DFT results

Hf₃Ti₃N₄ (space group R32) | PET-OMat-S (machine-learned potential) | shear modulus (VRH average) 115.3 GPa | isotropic Young's modulus in the Voigt–Reuss–Hill (VRH) scheme 292.2 GPa | elastic stiffness c11 354.1 GPa | elastic stiffness c12 135.3 GPa | elastic stiffness c13 129.1 GPa | elastic stiffness c33 391.2 GPa
W4VN5 (space group I4/m) | SevenNet-l3i5 (machine-learned potential) | shear modulus (VRH average) 49.09 GPa | isotropic Young's modulus in the Voigt–Reuss–Hill (VRH) scheme 139.4 GPa | elastic stiffness c11 374.2 GPa | elastic stiffness c12 202.8 GPa | elastic stiffness c13 263.2 GPa | elastic stiffness c33 466.0 GPa
vysotskite (PdS) | MACE-MPA-0 (machine-learned potential) | shear modulus (VRH average) 31.18 GPa | isotropic Young's modulus in the Voigt–Reuss–Hill (VRH) scheme 85.70 GPa | elastic stiffness c11 150.0 GPa | elastic stiffness c12 94.51 GPa | elastic stiffness c13 88.18 GPa | elastic stiffness c33 183.8 GPa
MgCd₃Zn₂O₆ (space group P3m1) | GGA-PBE | shear modulus (VRH average) 25.81 GPa | isotropic Young's modulus in the Voigt–Reuss–Hill (VRH) scheme 71.43 GPa | elastic stiffness c11 133.8 GPa | elastic stiffness c12 79.03 GPa | elastic stiffness c13 83.38 GPa
SnSiO₄ (space group Cc) | SevenNet-0 (machine-learned potential) | shear modulus (VRH average) 10.95 GPa | isotropic Young's modulus in the Voigt–Reuss–Hill (VRH) scheme 27.65 GPa | νH 0.262 | longitudinal acoustic velocity (polycrystalline average) 3.583 km/s | vt (polycrystal) 2.034 km/s | θD from the mean sound velocity 240.2 K
LiSbSe₂ (space group R3̄m) | SevenNet-0 (machine-learned potential) | shear modulus (VRH average) 16.84 GPa | isotropic Young's modulus in the Voigt–Reuss–Hill (VRH) scheme 44.00 GPa | elastic stiffness c11 67.38 GPa | elastic stiffness c12 29.69 GPa | elastic stiffness c13 25.87 GPa | elastic stiffness c33 49.18 GPa
LiTaO3 (space group R-3c) | GGA-PBEsol | shear modulus (VRH average) 103.3 GPa | isotropic Young's modulus in the Voigt–Reuss–Hill (VRH) scheme 254.4 GPa | elastic stiffness c11 293.4 GPa | elastic stiffness c12 66.53 GPa | elastic stiffness c13 104.2 GPa [expt.: LiTaO3 (R3c): Young's modulus 200 GPa (approximate value); LiTaO3 (trigonal, R3c): shear modulus 92.02 GPa (298 K, Hill average of single-crystal elastic constants)]
beta-GaN | GGA-PBEsol | shear modulus (VRH average) 105.4 GPa | isotropic Young's modulus in the Voigt–Reuss–Hill (VRH) scheme 266.4 GPa | ΔE relative to the WZ phase 5.94 meV atom⁻¹ | νH 0.263 | Vickers hardness predicted by an empirical model 15.92 GPa [expt.: Knoop hardness 1830 kgf/mm² (zincblende); GaN (F-43m): Young's modulus 293 GPa (film, Berkovich nanoindentation); GaN (hexagonal, P63mc): shear modulus 121 GPa (Voigt average of measured single-crystal stiffnesses); GaN (wurtzite, P63mc): Poisson's ratio 0.23]